Calculated properties

| crystal | symmetry | measured | functional | remark | result |
|---|---|---|---|---|---|
| NaFeCr2O8 | C2/m, #12 | - | r²SCAN+U | - | maximum on-site magnetic moment 3.99 μ_B; μ_0M_s 0.00 T; E(lowest non-FM order) − E(FM) -7 meV per magnetic atom |
| KMnGaF7 | Imma, #74 | - | r²SCAN+U | - | maximum on-site magnetic moment 3.24 μ_B; μ_0M_s 0.00 T; E(lowest non-FM order) − E(FM) -1.2 meV per magnetic atom |
| Na3Fe2S4 | I222, #23 | - | DFT-r2SCAN | - | maximum on-site magnetic moment 3.42 μ_B; μ_0M_s 0.00 T; E(lowest non-FM order) − E(FM) -197 meV per magnetic atom |
| BaCo2V2O8 (barium cobalt vanadate) | R-3, #148 | - | r²SCAN+U | - | maximum on-site magnetic moment 2.59 μ_B; μ_0M_s 0.00 T; E(lowest non-FM order) − E(FM) -7 meV per magnetic atom |
| Gd3Ni2 | Pnma | Gd3Ni2 (C2/m): net moment 4.2 μB/atom (at 5 K, by magnetisation, on a polycrystal) | DFT-PBE | - | maximum on-site magnetic moment 6.96 μ_B; μ_0M_s 0.00 T; absolute DOS spin polarization at EF 0.0 %; E(lowest non-FM order) − E(FM) -8 meV per magnetic atom |
| MnCr2O6 | P2_1, #4 | - | r²SCAN+U | - | maximum on-site magnetic moment 2.69 μ_B; μ_0M_s 0.96 T; absolute DOS spin polarization at EF 100 %; E(lowest non-FM order) − E(FM) 27 meV per magnetic atom |
| WCo2Pd2 | C2/m, #12 | - | DFT-r2SCAN | - | maximum on-site magnetic moment 1.87 μ_B; μ_0M_s 0.00 T; absolute DOS spin polarization at EF 0.0 %; E(lowest non-FM order) − E(FM) -27 meV per magnetic atom |
| Ca2FeAlO5 (tetracalcium aluminoferrite) | P1, #1 | - | DFT-r2SCAN | - | maximum on-site magnetic moment 3.84 μ_B; μ_0M_s 0.00 T; E(lowest non-FM order) − E(FM) -71.7 meV per magnetic atom |
| RbAgScF6 | I-4m2, #119 | - | r²SCAN+rVV10 | the magnetic order is undecided | maximum on-site magnetic moment 0.63 μ_B; μ_0M_s 0.08 T; E(lowest non-FM order) − E(FM) 0.0 meV per magnetic atom |
| LiNiF4 | P2_1/c, #14 | - | DFT-r2SCAN | the magnetic order is undecided | maximum on-site magnetic moment 0.89 μ_B; μ_0M_s 0.19 T; E(lowest non-FM order) − E(FM) 0.0 meV per magnetic atom |
| Ac2NiCoO6 | I4/m, #87 | - | r²SCAN+U | - | maximum on-site magnetic moment 2.77 μ_B; μ_0M_s 0.48 T |
| Zr6FeSb | Fm-3m, #225 | - | DFT-PBE | - | maximum on-site magnetic moment 2.70 μ_B; μ_0M_s 0.00 T; absolute DOS spin polarization at EF 0.0 %; E(lowest non-FM order) − E(FM) -41 meV per magnetic atom |
| SrMn2O4 | P21/m | - | DFT-r2SCAN | - | maximum on-site magnetic moment 3.19 μ_B; μ_0M_s 0.00 T; E(lowest non-FM order) − E(FM) -83 meV per magnetic atom |
| KGdPt3Sn | R3m, #160 | - | DFT-r2SCAN | - | maximum on-site magnetic moment 7.11 μ_B; μ_0M_s 0.69 T; absolute DOS spin polarization at EF 9 %; E(lowest non-FM order) − E(FM) 4 meV per magnetic atom |
| CsMnCu3As2 | Pnma | - | r²SCAN+rVV10 | - | maximum on-site magnetic moment 3.85 μ_B; μ_0M_s 0.00 T; absolute DOS spin polarization at EF 0.0 %; E(lowest non-FM order) − E(FM) -104 meV per magnetic atom |
| Cr3TiTe6 | P-31c, #163 | - | DFT-r2SCAN | - | maximum on-site magnetic moment 3.26 μ_B; μ_0M_s 0.45 T; absolute DOS spin polarization at EF 92 %; E(lowest non-FM order) − E(FM) 54 meV per magnetic atom |